[PET-OMat-S (machine-learned potential)] Mg6MnO8 (Fm-3m), +0.5% uniaxial strain along [001]: average volume per atom = 10.2 A^3/atom
[rev-vdW-DF2+SOC] YCo (P63/mmc): net magnetic moment μ = 0.28 μ_B/atom [experimental value: YCo (amorphous): saturation moment per atom = 0.3 μB (film, 4.2 K)]
[rev-vdW-DF2] HfZrSnTe6 (P3m1): electronic density of states near the Fermi level (within about 0.2 eV) = 0.349 states/eV per atom
[MACE-MPA-0 (machine-learned potential)] Sr2Pd3CuBi4 (P-4m2), -0.8% uniaxial strain along [100]: average volume per atom = 25.9 A^3/atom
[PBEsol] Pt2Cu (Fd-3m): electronic density of states near the Fermi level (within about 0.2 eV) = 0.448 states/eV per atom
[RPA@r²SCAN] TaAg (Cmme): formation energy from the elements = 0.14 eV per atom
[AM05] ZrTa2Fe3 (P4/mmm), +1.2% biaxial strain in the (001) plane: calculated E_g = 0.00 eV
[LAK] Hf2PtS2Se4 (Cm), +2% uniaxial strain along [001]: electron effective mass = 1.62 mₑ
[PBEsol] VMnFeAl (F-43m): calculated E_g = 0.00 eV
[HSE06] Ni7Co (R-3m): electronic density of states near the Fermi level (within about 0.2 eV) = 0.492 states/eV per atom, spin polarisation of the electronic states near the Fermi level = -57.38 %, maximum local spin moment = 2.193 Bohr magnetons
[r²SCAN] MgVF6 (C2/m), +2% biaxial strain in the (100) plane: net magnetic moment μ = 0.12 μ_B/atom
[BEEF-vdW] Cr3Ir (Pm-3m): bulk modulus K = 270 GPa
[PBEsol] TiSiO4 (I41/a): average volume per atom = 8.8 A^3/atom
[PBEsol] hexagonal diamond elemental silicon (P63/mmc), -2.4% biaxial strain in the (11-20) plane: average volume per atom = 19.3 A^3/atom [experimental value: unstrained Si (Fd-3m): volume = 20.02 Å³/atom (diffraction)]
[MVS] Cd2SnCuSe4 (Imm2): electronic density of states near the Fermi level (within about 0.2 eV) = 0.315 states/eV per atom
[r²SCAN] Cs2PF6 (Fm-3m): formation energy from the elements = -2.66 eV per atom